DFT results

We ran r2SCAN+U on LiFeO2 in P-6m2 and found that its E_form is -1.88 eV/atom. Experimentally, LiFeO2 (alloy, Fm-3m) has a formation enthalpy of -750.7 kJ/mol, or -1.945 eV/atom (solution calorimetry). We ran HSEsol on LaYCu2Te4 in C2/m and found that its total magnetic moment per atom is 0.00 Bohr magnetons per atom. When TbCrO4 in Cmc21 is calculated with r2SCAN+U, the E_form is -2.67 eV/atom. When Na2Be(CO3)2 in C2/c is calculated with r2SCAN+rVV10, the E_form is -2.00 eV/atom. When Nb3N5 in Pnma is calculated with DFT-r2SCAN, the ρ_calc is 7.27 g/cm^3, the E_hull (compound itself excluded from the hull) is 142 meV per atom, the atomisation energy per atom is 6.34 eV/atom and the density of states at the Fermi level is 0.03 per eV per atom. When NaMn2CuP2 in P4/nmm is calculated with a test of r2SCAN's magnetic order (no splitting calculated), the average altermagnetic splitting ⟨ΔE⟩ from HSE06 is 0.000 eV. We ran DFT-PBEsol on Na3Co(BO3)2 in P-1 and found that its calculated band-gap energy is 0.70 eV. When Ni3HF5 in Pmn21 is calculated with r2SCAN+U, the cell volume per atom is 10.6 Å^3/atom. When Ba3(AsO4)As in R3m is calculated with r2SCAN+rVV10, the total magnetic moment per atom is 0.00 Bohr magnetons per atom. We ran the learned potential PET-OMATPES, at its own relaxed structure and not DFT's on CaLa2NiO6 in P21/c and found that its mean atomic volume of the MLFF-optimized structure is 12.80 Å^3/atom, its ML-potential energy of formation for structures optimised with the same potential is -2.811 eV/atom and its ML-potential decomposition energy (negative if stable, all structures relaxed with the same potential) is 23 meV per atom. We ran DFT-r2SCAN on BeB3 in Ima2 and found that its calculated band-gap energy is 0.00 eV. When Rb2NiBr6 in P21/m is calculated with r2SCAN+rVV10, the ρ_calc is 3.85 g/cm^3, the E_hull (compound itself excluded from the hull) is 36 meV per atom and the atomisation energy per atom is 2.84 eV/atom. We ran PBE0 on BaTa2O6 in P-31m and found that its cell volume per atom is 15.7 Å^3/atom. When Ta3Ni3BP2 in P-62m is calculated with DFT-PBE, the cell volume per atom is 12.5 Å^3/atom. We ran DFT-r2SCAN on K3Pt4In2 in Imma and found that its total magnetic moment per atom is 0.00 Bohr magnetons per atom. When vacancy-ordered double perovskite K2TiCl6 in Fm-3m is calculated with DFT-HSE06, the calculated band-gap energy is 3.39 eV. We ran r2SCAN linear response, mean field on RbCuMnS2 in I-4m2 and found that its Néel temperature in the mean-field approximation (linear response) is 570 K. We ran DFT-r2SCAN on LuPS in Pnma and found that its E_form is -1.70 eV/atom. We ran DFT-PBE on CaLaIO6 in P-31c and found that its ρ_calc is 4.89 g/cm^3 and its atomisation energy per atom is 4.72 eV/atom. We ran DFT-HSE06 on Ge2TeSe in P63mc and found that its calculated smallest direct gap is 0.97 eV. We ran DFT-PBE on NaHf2N3 in Cmc21 and found that its ρ_calc is 7.23 g/cm^3, its E_hull (compound itself excluded from the hull) is 42 meV per atom and its atomisation energy per atom is 6.23 eV/atom. We ran DFT-HSE06 on La2I3 in C2/m and found that its Eg (HSE06) is 0.50 eV. We ran DFT-r2SCAN on LiRh in Pm-3m (remark: the magnetic order is undecided) and found that its largest local moment is 0.36 μ_B, its magnetic polarization J is 0.17 T, its absolute value of the spin polarization at EF is 35 % and its energy by which FM order is favored over the best competing order is 3.1 meV per magnetic atom. We ran DFT-r2SCAN on V6PtAu in Pm-3 and found that its cell volume per atom is 14.2 Å^3/atom.